Within r2SCAN+D4, Si2H6ClF in P21, no. 4 is found to have a volume of 15.1 Å³ per atom.

SrCaMnTiO6 in Pma2, no. 28 was studied in r2SCAN+U, where its volume equals 11.2 Å³ per atom.

Ba7Gd2O10 in R-3m, no. 166 was studied in r2SCAN meta-GGA, where its volume equals 19.2 Å³ per atom.

Within r2SCAN+D3, CuNBr in P-3m1, no. 164 is found to have a volume of 21.3 Å³ per atom.

double perovskite Ba2PrTaO6 in C2/m, no. 12 was studied in HSE06 hybrid DFT, where its volume equals 16.0 Å³ per atom.

Within r2SCAN meta-GGA, Li2Fe2TeSe3 in C2, no. 5 is found to have a volume of 24.5 Å³ per atom.

Within r2SCAN+U, CoRh(BO3)2 in R-3 (no spin) is found to have a volume of 8.4 Å³ per atom.

Li2MgTiO4 in P2/c, no. 13 was studied in r2SCAN meta-GGA, where its volume equals 8.9 Å³ per atom.

Within r2SCAN meta-GGA, Li3La3Tl2In in P-62m, no. 189 is found to have a volume of 27.6 Å³ per atom.

Ni2Mo3O8 in P63mc, no. 186 was studied in r2SCAN+U, where its volume equals 10.9 Å³ per atom.

MgAu2Ga in P63/mmc, no. 194 was studied in r2SCAN meta-GGA, where its volume equals 18.1 Å³ per atom. Experimentally, it has a volume of 17.91 Å³/atom (297 K, diffraction).

LaCu4Zn2 in I4/mmm, no. 139 was studied in r2SCAN meta-GGA, where its volume equals 15.3 Å³ per atom.

Within r2SCAN meta-GGA, BeVO2(AsO4) in P1, no. 1 is found to have a volume of 16.4 Å³ per atom.

Within r2SCAN meta-GGA, Ni2Sb3As3 in R-3, no. 148 is found to have a volume of 21.1 Å³ per atom.

Within DFT (PBE), Ca2Zn3Al in R-3m, no. 166 is found to have a volume of 20.5 Å³ per atom.

Within r2SCAN meta-GGA, LaCoNi4 in P-6m2, no. 187 is found to have a volume of 14.1 Å³ per atom.